Calculated properties

crystal	space group	system	experiment	theory	share of the lattice thermal conductivity that is tunnelling between modes at 300 K by the Boltzmann equation in a learned potential [%]	share of the heat-carrying phonons' scattering that is by four-phonon collisions at 300 K by the Boltzmann equation in a learned potential [%]	free path beyond which half of the heat is carried at 300 K by the Boltzmann equation in a learned potential [nm]	lattice thermal conductivity along a at 300 K by the Boltzmann equation in a learned potential [W/(m K)]	lattice thermal conductivity along b at 300 K by the Boltzmann equation in a learned potential [W/(m K)]	lattice thermal conductivity along c at 300 K by the Boltzmann equation in a learned potential [W/(m K)]
ZnGa2O4	Fd-3m, #227	temperature: 300	thermal conductivity = 22.1 W/(m K) (spinel, single crystal, 298 K), thermal conductivity = 22.1 W/(m K) (single crystal, 295 K, laser flash diffusivity)	Boltzmann equation in PET-MAD, on a structure that the potential relaxed and DFT didn't	4.00	4.0	114.0	21.10	21.10	21.10
orthorhombic MgSiN2	Pna2_1, #33	temperature: 300, grain: 1000	thermal conductivity = 23 W/(m K) (ceramic, 300 K), thermal conductivity = 21.9 W/(m K) (ceramic)	Boltzmann equation in PET-MAD, on a structure that the potential relaxed and DFT didn't	0.66	2.2	189.0	47.49	51.35	51.77